Simulation summary

Task: estimate the LDA result for the chromium nickel oxide Cr3NiO6 [R3] (on the lattice of Ti3NiO6) (remark: doubtful).
Answer: density of states within about 0.2 eV of the Fermi level 0.924 states/eV per atom and spin polarisation near the Fermi level 10.28 %

Task: estimate the PBE result for intermetallic AlZn [P4/mmm].
Answer: volume 16.4 Å³/atom

Task: estimate the GFN1-xTB (tight binding) result for GeSi2 [P-3m1].
Answer: volume 22.8 Å³/atom

Q: What does LDA give for cubic BaTiO3 (at 4 GPa)?
A: The theoretical smallest direct gap is 1.879 eV.
In experiments on BaTiO3 (Pm-3m) at ambient pressure, the band gap is 3.41 eV (thermal gap from high-temperature equilibrium conductivity (above 600 C), conductivity minimum vs PO2).

Q: What does r²SCAN+rVV10 give for HfPtS2Se2 [P-3m1]?
A: The volume is 22.4 Å³/atom.

Task: estimate the PET-MAD-S 1.6 (machine-learned potential) result for an ultrathin sheet of Sb4SeTe5 (+2% biaxial strain in its plane).
Answer: energy relative to the unstrained cell 5.511 meV/atom and mean in-plane stress, positive in tension 1.346 N/m

Task: estimate the SevenNet-l3i5 (machine-learned potential) result for the zinc lead tin phosphide Zn3PbSn2P6 [P-4m2] (-2.4% biaxial strain in the (100) plane).
Answer: energy relative to the unstrained cell 9.776 meV/atom and mean in-plane stress, positive in tension -2.746 GPa

Task: estimate the HSE06@PBE result for the lead aluminum zirconium oxide PbAl2ZrO6 [R32].
Answer: theoretical band gap 3.64 eV

Task: estimate the PBE+U result for the strontium hafnium titanium oxide Sr2HfTiO6 [P4/mmm] (+0.5% uniaxial strain along [100]).
Answer: electron effective mass 0.65 m_e

Q: What does PBE give for Hf2Si3C4Ge [R3m] (-1.5% biaxial strain in the (0001) plane)?
A: The density of states within about 0.2 eV of the Fermi level is 0.182 states/eV per atom.

Task: estimate the PET-OMat-S (machine-learned potential) result for SiGe [P-3m1].
Answer: volume 22.0 Å³/atom

Q: What does r²SCAN give for an ultrathin sheet of Sb2Se2Te (+1.5% uniaxial strain in its plane, at right angles to a shortest lattice vector)?
A: The hole mass (harmonic mean over directions) is 0.669 m_e, the energy relative to the unstrained cell is 1.247 meV/atom and the uniaxial stress, positive in tension is 0.926 N/m.

Task: estimate the PBE+U result for Ca3CrO4F [I4/mcm].
Answer: lattice constant a 6.401 Å and lattice constant c 11.47 Å

Task: estimate the PBEsol result for the magnesium cobalt oxide MgCoO2 [P3m1] (remark: not the ground state).
Answer: density 4.162 g/cm³, mean distance to the nearest neighbour 1.946 Å and mean distance from the Co site to its 4 nearest neighbours 1.952 Å

Task: estimate the PBEsol result for BaMnPAs [I4/mmm] (at 2 GPa).
Answer: magnetic moment 0.00 μB/atom

Task: estimate the rev-vdW-DF2 result for 2H-MoTe2 [P63/mmc] (at 1.5 GPa).
Answer: theoretical band gap 0.59 eV
In the lab, MoTe2 (2H hexagonal, P63/mmc) at ambient pressure shows a band gap of 0.83 eV.

Q: What does LDA give for the indium gallium oxide InGa3O6 [Cm] (at 6 GPa) (remark: doubtful)?
A: The hole mass (harmonic mean over directions) is 0.856 m_e.

Task: estimate the GW (G0W0 from PBEsol) result for CuAu-ordered InGaP2 [P-4m2].
Answer: theoretical band gap 1.68 eV
In the lab, Ga0.5In0.5P (alloy, F-43m) shows a band gap of 1.85 eV (direct).

Task: estimate the PBEsol result for ZrPt6Si6 [P6/mmm] (at 10 GPa).
Answer: density of states within about 0.4 eV of the Fermi level 0.449 states/eV per atom

Task: estimate the HSE06@PBE result for MgZnAl4O8 [F-43m] (at 5 GPa).
Answer: theoretical band gap 6.38 eV

Q: What does EAM (force field) give for intermetallic WMo6 [Fmmm] (-2% biaxial strain in the (010) plane)?
A: The energy relative to the unstrained cell is 19.53 meV/atom and the mean in-plane stress, positive in tension is -10.32 GPa.

Q: What does r²SCAN give for the cobalt boride CoB [Pnma] (at 10 GPa)?
A: The lattice constant a is 5.055 Å, the lattice constant b is 3.018 Å, the lattice constant c is 3.855 Å, the density is 7.877 g/cm³, the mean distance to the nearest neighbour is 1.937 Å and the shortest distance from Co to its first shell of neighbours is 2.048 Å.
In the lab, CoB (Pnma) shows a = 5.243, b = 3.037, c = 3.948 Å (diffraction, on the paper's own axes). In the lab, CoB (Pnma) at ambient pressure shows a density of 7.25 g/cm³ (291 K).

Q: What does r²SCAN give for hexagonal VB2?
A: The lowest optical phonon at the zone centre (negative if imaginary) is 476.6 cm⁻¹.

Q: What does PBE+D3(BJ) give for ReSSe [P-6m2]?
A: The bulk modulus is 36 GPa.